DFT results

With r²SCAN+rVV10, we obtain for hexagonal manganous oxide (space group P-62m) a cell volume per atom of 11.5 Å³/atom. Experimentally, MnO (Fm-3m) has a volume of 10.97 Å³/atom (diffraction).

With r2SCAN, we obtain for monoclinic Ga4NiIrSr2 (space group Pm) a cell volume per atom of 20.8 Å³/atom.